First-principles data

[SevenNet-l3i5 (machine-learned potential)] LuVS4 in I41/amd, No. 141, point defect Mo_V, on 1 of 6 sublattice sites: substitutional energy = 0.7 eV
[TPSS] alpha-scandium: density of states within about 0.4 eV of the Fermi energy = 1.753 states/eV per atom
[GGA-PBEsol] Ti4VCN4 in R3m, No. 160, point defect O_N (site 3 of 4), doped with 25% oxygen: density of states within about 0.4 eV of the Fermi energy = 0.504 states/eV per atom, near-EF spin polarization = 18.73 %, M_tot per cell = 1.441 μ_B, maximum local spin moment = 1.324 μ_B
[HSE] Sn2AsBr in Pmn21, No. 31, ultrathin sheet, 1-layer slab: calculated band gap = 1.0 eV
[GGA-PBE] ScInSiGeO7 in P1, No. 1, point defect V_O^{0} (site 6 of 7), 33-atom simulation cell, with respect to the elemental phases: defect formation enthalpy ΔHf = 5.1 eV
[optB88-vdW] Pt5S4Se6 in P1, No. 1 (remark: doubtful): density of states within about 0.4 eV of the Fermi energy = 0.195 states/eV per atom
[HSE] SnPtSe4 in C2/m, No. 12, ultrathin sheet, 1-layer slab: conduction band minimum below the vacuum level = 4.5 eV
[HSE06@PBE] orthorhombic zinc germanium nitride (100) in Pna21, No. 33, d_slab = 5.4 Å: conduction band minimum below the vacuum level = 3.7 eV
[r²SCAN] Cr4S3Se3 in R3, neutral Cr vacancy (site 2 of 4), 30-atom cell, from the pure elements: defect formation enthalpy ΔHf = 3.5 eV
[GGA-PBEsol] NbMn, slab cut parallel to the (010) plane, approx. thickness: 11 Å, orientation: {110} (parent cubic basis), substitution: Cr for outermost Mn: density of states within about 0.2 eV of the Fermi energy = 1.091 states/eV per atom, near-EF spin polarization = 13.29 %, maximum local spin moment = 1.458 μ_B
[GGA-PBE] HfZrN2 in P-6m2, No. 187, point defect V_Zr^{0}, periodic cell with 36 atoms: density of states within about 0.4 eV of the Fermi energy = 0.263 states/eV per atom
[GGA-PBEsol] InGaAlAs3 in P3m1, (11-20) surface, 6.2 Å film: conduction band minimum below the vacuum level = 4.8 eV
[GGA-PBEsol] TiMoN2 in P3m1, No. 156, point defect V_Mo^{0} (site 2 of 2), periodic cell with 32 atoms: density of states within about 0.4 eV of the Fermi energy = 0.492 states/eV per atom
[AM05] CoCu in C2/m, (100) surface, 8.1 Å film (remark: doubtful: it includes the strain energy of another functional's geometry): surface formation energy = 2.4 J m⁻²
[GGA-PBEsol] Ir4ZnAlB4 (110) in C2/m, No. 12, d_slab = 11.3 Å: mean nearest-neighbour (NN) spacing = 2.168 angstrom, distance between the top and bottom atomic planes of the slab = 10.48 angstrom, minimum atomic pair distance r_min = 1.935 angstrom
[GGA-PBEsol] FeGa in Pm-3m, No. 221: cell volume per atom = 12 Å3/atom [observed: FeGa (R-3m): volume 13.33 Å³/atom (diffraction)]
[r²SCAN] H2Zn4AsPO10 in P1, No. 1: density = 4.364 g/cm^3, mean nearest-neighbour (NN) spacing = 1.554 angstrom, unit-cell parameter a = 5.579 angstrom, b-axis lattice constant = 5.760 angstrom, length of lattice vector c = 6.618 angstrom, mean separation ⟨d⟩ between phosphorus and its 4 closest neighbors = 1.544 angstrom
[GGA-PBEsol] hcp cobalt (0001), d_slab = 7.9 Å: total magnetic moment per atom = 1.7 μB/atom
[GGA-PBEsol] FeB-type lanthanum monosilicide (010), d_slab = 4.0 Å: surface formation energy = 1.0 J m⁻²
[SevenNet-0 (machine-learned potential)] TaNbC2 in P4/mmm, No. 123, point defect N_i^{0}, 32-atom simulation cell, with respect to the elemental phases: defect formation enthalpy ΔHf = 1.8 eV
[GGA-PBEsol] Zn2SSe in P-4m2, No. 115: unit-cell parameter a = 3.888 angstrom, length of lattice vector c = 5.497 angstrom
[GGA-PBEsol] Bi2Te2Se, point defect Te_Se^{0} in a sheet, with -1% equibiaxial in-plane strain applied to a 35-atom cell: geometric thickness (center to center of the outermost atoms) = 7.398 angstrom, mean radial shift ⟨Δr⟩ of the defect's first neighbours (negative if inward) = 0.100 angstrom, largest displacement magnitude among host-lattice atoms = 0.103 angstrom
[LAK] Bi2InSbTe6, point defect V_Te^{0} (next to 1 Bi and 2 Sb) in a sheet, 20-atom simulation cell, with respect to the elemental phases (remark: doubtful: it includes the strain energy of another functional's geometry): defect formation enthalpy ΔHf = 0.8 eV
[GGA-PBE] Au2CdHfSn2 in R3m, Sb substituting for Sn (10-fold site), 1 in 8: unit-cell parameter a = 4.598 angstrom, length of lattice vector c = 23.40 angstrom, mean distance between the dopant and its 10 nearest neighbours = 3.157 angstrom, change in cell volume per atom = 0.792 %
[PW91] CsRbSe in P4/nmm, (100) surface, 11.5 Å film: valence band maximum below the vacuum level = 2.7 eV
[GGA-PBEsol] Sr2TiMnO6 in P4/mmm, No. 123 (remark: not the ground state): formation energy from the elements = -2.8 eV/atom
[DFT-LDA] rock-salt KCl in Fm-3m: cell volume per atom = 28 Å3/atom [observed: volume 30.94 Å³/atom (diffraction)]
[GGA-PBEsol] Cu2S, (001) film, about 8 Å thick, with Au for the outermost Cu: calculated band gap = 0.9 eV
[PBE+D3(BJ)] PtSSe in C2/m, No. 12: unit-cell parameter a = 11.53 angstrom, b-axis lattice constant = 3.669 angstrom, length of lattice vector c = 6.349 angstrom, conventional unit cell angle β = 122.8 deg
[DFT-LDA] NiGaS2BrCl, sheet: density of states within about 0.4 eV of the Fermi energy = 0.415 states/eV per atom, maximum local spin moment = 0.000 μ_B
[PET-OMat-S+D3(BJ) (machine-learned potential)] α-BeCl2 in Ibam, Se substituting for Cl, 1 in 20: substitutional energy = 3.0 eV
[GGA-PBE] TaNO in C2/m, (001) surface, 19.3 Å film: surface formation energy = 1.1 J m⁻²